Crystal & Space group & Case & Method & Remark & Result & lab value \\
\hline
tetragonal intermetallic Mg8Sn & I4/mmm & (411) surface & r2SCAN meta-GGA & - & work function 3.7 eV & - \\
orthorhombic intermetallic Ta5Au & Cmmm & - & DFT (PBEsol) & - & volume 17 Å³/atom & - \\
Rb8Ta6O19 & I4/m & (101) surface & r2SCAN meta-GGA & - & adsorption energy of H2O on a metal or metalloid ion -1.19 eV; adsorption energy of NH3 on a metal or metalloid ion -0.56 eV; adsorption energy of H2O on a metal or metalloid ion less that of NH3 -0.63 eV & - \\
cubic intermetallic GdNi2Sn & Fm-3m & (210) surface & r2SCAN meta-GGA & - & work function 3.3 eV & - \\
rhombohedral hafnium tin sulfide HfSn15S32 & R-3m & (10-11) surface & r2SCAN meta-GGA & - & surface energy 0.4 J/m2 & - \\
In7VAs8S32 & I-4 & - & r²SCAN+rVV10 & - & density 3.41 g/cm³; energy above competing phases 104 meV/atom; cohesive energy 3.37 eV/atom & - \\
enargite-type copper thiophosphate & - & - & HSE06 hybrid DFT & - & volume 18 Å³/atom & volume = 17.52 Å³/atom (diffraction) \\
monoclinic Mg15CrSi8O32 & C2/m & - & r²SCAN0 & the magnetic order is undecided & largest atomic moment 3.17 μB; magnetisation 0.09 T & - \\
Sr3Ga4O9 & P-1 & - & an optimally tuned hybrid (PBE-based, with a spin-orbit correction) & - & calculated excess of the least direct gap over the band gap, by the optimally tuned hybrid 0.05 eV & - \\
tetragonal intermetallic SrMg9Ag2 & I4_1/amd & - & r2SCAN meta-GGA & - & energy of the cheapest swap of two unlike atoms 0.34 eV & - \\
NaInTe2 & I4/mcm & (100) surface & r²SCAN+rVV10 & - & semilocal electron affinity 4.60 eV; semilocal ionisation energy 5.49 eV & - \\
orthorhombic Y4SiC2 & Cmcm & - & r²SCAN+rVV10 & - & shear modulus 60 GPa; Young's modulus 148 GPa & - \\
NiAs-type PtSb & P6_3/mmc & - & RPBE & +0.71 eV on another face & adsorption energy of OH by RPBE 0.50 eV & - \\
monoclinic yttrium tungsten oxide Y5W2O12 & C2/m & - & r²SCAN+rVV10 & - & volume 13 Å³/atom & - \\
trigonal barium calcium manganese oxide Ba9Ca17MnO27 & P3m1 & - & r²SCAN0 & - & density 4.70 g/cm³; energy above competing phases 104 meV/atom & - \\
tetragonal copper gallium telluride CuGa2Te4 & I-4 & - & r2SCAN meta-GGA & - & density 5.77 g/cm³; energy above competing phases 40 meV/atom; cohesive energy 2.97 eV/atom; states at Fermi level 0.55 per eV per atom & - \\
rucklidgeite (PbBi2Te4) & - & - & HSE06 hybrid DFT & - & calculated least direct gap 0.94 eV; calculated band gap with spin-orbit coupling 0.10 eV & band gap = 0.23 eV (an indirect gap, at 17 K, by angle-resolved photoemission, on a single crystal) \\
Hf3Ni7 & P-1 & (10-1) surface, no spin & r2SCAN meta-GGA & - & work function 4.3 eV & - \\
tetragonal intermetallic Fe5Ir4 & I4/mmm & (101) surface & r2SCAN meta-GGA & - & surface energy 2.5 J/m2 & - \\
praseodymium stannate pyrochlore & - & - & the study of doping limits (r²SCAN, against HSE06's band edges) & - & n-type doping limit below the conduction-band bottom -0.04 eV; p-type doping limit above the valence-band top 1.02 eV & - \\
Cd3(PO4)2 & P21/c & (011) surface & r2SCAN meta-GGA & - & ionization energy 7.0 eV & - \\
monoclinic copper chromium selenophosphate & C2 & - & r²SCAN+rVV10 & - & formation energy -0.3 eV/atom & - \\
indium(III) antimonide-I & - & (110) surface & RPBE & - & adsorption energy of C by RPBE 4.86 eV & - \\
orthorhombic intermetallic Fe2CoAl & Immm & (112) surface & BEEF-vdW, on RPBE's structures & - & adsorption energy of O by BEEF-vdW -0.80 eV; adsorption energy of C by BEEF-vdW 1.44 eV; adsorption energy of C less that of O by BEEF-vdW 2.24 eV & - \\